First-principles data

- hcp Y [P63/mmc], (11-20) surface, 10.8 Å film: GGA-PBE electron work function 2.99 eV [experimental value: Y (P63/mmc): work function 3.07 eV (thermionic)]
- WMoSe2Te2 [Pm]: GGA-PBEsol calculated energy gap 0.89 eV
- Mg5S4Te [No. 166]: GGA-PBE DOS near EF (about ±0.4 eV) 0.034 states/eV per atom
- Ag3LiO2 [No. 72], V_O (q = 0), 24-atom cell: GGA-PBE calculated largest energy gap near the Fermi level 0.626 eV, calculated energy gap between occupied and unoccupied states 0.626 eV
- vacancy-ordered double perovskite cesium hexachlorotellurate [No. 225]: HSE calculated min. direct gap 3.696 eV
- InGaPAs [P3m1], Hg substituting for In (next to 1 As and 3 P), 12.5% Hg: GGA-PBE a-axis length 4.106 Å, unit-cell edge length c 13.69 Å, average distance from the dopant site to its 4 nearest neighbors 2.571 Å, volume change per atom -0.575 %
- NbSiC2 [No. 160]: r²SCAN a-axis length 3.201 Å, unit-cell edge length c 16.62 Å
- (010) Ni2CoFe5 surface [No. 35], 9.6 Å film: vdW-DF-cx (remark: doubtful: it includes the strain energy of another functional's geometry) E_surf 2.98 J m⁻²
- coesite (silicon dioxide), Ag_Si (site 1 of 2), 1 in 8: B3LYP calculated largest energy gap near the Fermi level 4.598 eV, calculated energy gap between occupied and unoccupied states 2.126 eV, total spin magnetic moment of the cell 1 μ_B, maximum local spin moment 0.452 μ_B [experimental value: undoped SiO2 (phase not stated): band gap 9.0 eV (indirect)]
- RuB2 [Pmmn], (100) surface, 4.3 Å film: GGA-PBEsol DOS near EF (about ±0.2 eV) 0.455 states/eV per atom
- HfTiC2 [Pmmn], (010) surface, 6.8 Å film: GGA-PBE mean distance to the closest neighbouring atom 2.192 Å, geometric slab thickness excluding atomic radii 4.557 Å, closest atom–atom distance 2.107 Å
- (010) GaIn4Sb5 surface [No. 8], 7.0 Å film: GGA-PBE electron affinity χ 4.31 eV
- (11-20) HgCdSSe surface [No. 160], 4.2 Å film: PBE+D3 E_surf 0.39 J m⁻²
- (110) PtVSi surface [No. 216], 6.1 Å film: GGA-PBEsol mean distance to the closest neighbouring atom 2.430 Å, geometric slab thickness excluding atomic radii 4.071 Å, closest atom–atom distance 2.370 Å
- rhombohedral perovskite lanthanum cobalt oxide: CHGNet 0.3.0 (machine-learned potential) atomic volume 11.9 Å³/atom [experimental value: LaCoO3 (Pm-3m): volume 11.15 Å³/atom (diffraction)]
- antifluorite dimagnesium germanide, Zn_Mg, 1 in 16: HSEsol calculated energy gap between occupied and unoccupied states 0.060 eV
- zinc-blende ZnS, In_Zn, 1 in 16: r²SCAN total spin magnetic moment of the cell 0.925 μ_B, maximum local spin moment 0.249 μ_B
- erlichmanite (osmium(IV) sulfide), N_S, 1 in 32: r²SCAN energy of substitution 3.47 eV
- Nb2CN [Imm2], (100) surface, 7.5 Å film: GGA-PBE mean distance to the closest neighbouring atom 2.141 Å, geometric slab thickness excluding atomic radii 5.798 Å, closest atom–atom distance 2.019 Å
- (100) MgLiAs surface [No. 129], 9.8 Å film: PBE+D3(BJ) (remark: doubtful: it includes the strain energy of another functional's geometry) E_surf 1.17 J m⁻²
- (010) Al3Ga2P4As surface [No. 8], 7.8 Å film: r²SCAN calculated energy gap 1.55 eV
- SiGe [No. 156]: GGA-PBEsol atomic volume 21.4 Å³/atom
- BiSnSbTe4 [No. 160], 2D slab, 2 layers: LDA (remark: doubtful) ionization energy 4.34 eV
- (001) rock-salt silver(I) chloride surface [No. 225], 10.9 Å film: GGA-PBE electron affinity χ 4.33 eV [experimental value: AgCl (Fm-3m): electron affinity 3 eV]